When zinc-blende cadmium sulfide in F-43m, no. 216 is calculated with r²SCAN, the cell length a is 5.883 Å, the calculated density is 4.712 g/cm3, the average distance from each atom to its closest neighbor is 2.548 Å, the shortest S nearest-neighbour distance is 2.548 Å and the distance from sulfur to the furthest atom in its first coordination sphere is 2.548 Å. Experiment gives it a = 5.832 Å (cubic, 300 K) and a density of 4.82 g/cm³ (cubic). When VPt<sub>3</sub> in Pm-3m, no. 221 is calculated with PBEsol+DMFT, the maximum long-time d-shell magnetic moment in the paramagnetic phase is 1.369 μ_B, the maximum short-time (τ = 0) d-shell moment is 2.223 μ_B and the quasiparticle mass renormalization is 2.102. When BaAuGa3 in I4mm is calculated with r²SCAN, the bulk resistivity at room temperature is 22.6 μΩ·cm. When Ag<sub>3</sub>O<sub>2</sub> in R-3m, no. 166 is calculated with DFT-LDA, the calculated VBM–CBM gap is 0.00 eV. We ran PBEsol+DMFT on ScHfRu<sub>2</sub> in Immm, no. 71 and found that its calculated VBM–CBM gap is 0.00 eV. When Na<sub>2</sub>MnSnCl<sub>6</sub> in R3, no. 146 is calculated with rSCAN (remark: doubtful: it includes the strain energy of another functional's geometry), the formation energy from the elements is -1.62 eV/atom. When WMoRhCu in Pmmm, no. 47 is calculated with WC, the DOS within ~0.2 eV of E<sub>F</sub> is 0.952 states/eV per atom and the avg. Fermi velocity v<sub>F</sub> is 3.563 10⁵ m/s. We ran PBEsol+D3 on 4H-gallium selenide (+1% uniaxial strain parallel to [11-20]) and found that its volume is 23.9 Å3/atom. As measured, unstrained GaSe (P63mc) has a volume of 24.41 Å³/atom (diffraction). We ran r²SCAN on Ba<sub>2</sub>SiS<sub>4</sub> (barium thiosilicate) in P2<sub>1</sub>/m, no. 11 (keeping the Sr<sub>2</sub>SiS<sub>4</sub> lattice) (remark: without LO-TO splitting) and found that its ω<sub>max</sub>(Γ) is 557 cm^-1. We ran PBEsol+D3(BJ) on gamma-magnesium orthogermanate and found that its formation energy from the elements is -2.47 eV/atom. When Sb<sub>2</sub>GaN<sub>2</sub>As in P3m1, no. 156 (keeping the In<sub>2</sub>GaN<sub>2</sub>As lattice) is calculated with GGA-PBEsol (remark: without LO-TO splitting), the ω<sub>max</sub>(Γ) is 477 cm^-1. When CdSbCl in P2<sub>1</sub>/m, no. 11 is calculated with optB88-vdW, the volume is 30.2 Å3/atom. When chalcopyrite zinc silicon nitride (under biaxial strain of -1% in the (110) plane) is calculated with r²SCAN, the volume is 10.1 Å3/atom. When La<sub>2</sub>AuNi<sub>2</sub> in Immm, no. 71 is calculated with HSE, the calculated VBM–CBM gap is 0.00 eV. When WAlO<sub>4</sub> in Cmmm, no. 65 (uniaxially strained by -4.5% along [001], zero transverse strain) is calculated with HSE, the DOS within ~0.2 eV of E<sub>F</sub> is 0.078 states/eV per atom, the strain energy is 33.55 meV per atom and the σ (uniaxial, tension positive) is -25.32 GPa. We ran r²SCAN on SrMgSSe in R3m and found that its static k value is 13.6.